Simulation summary

| formula | symmetry | system | experimental value | theory | calculated direct band gap [eV] |
|---|---|---|---|---|---|
| h-boron nitride | P63/mmc | -2% [11-20] uniaxial strain | BN (hexagonal (h-BN), P63/mmc): smallest direct gap 6.4 eV (film, 300 K, photocurrent spectroscopy) | rev-vdW-DF2 | 3.587 |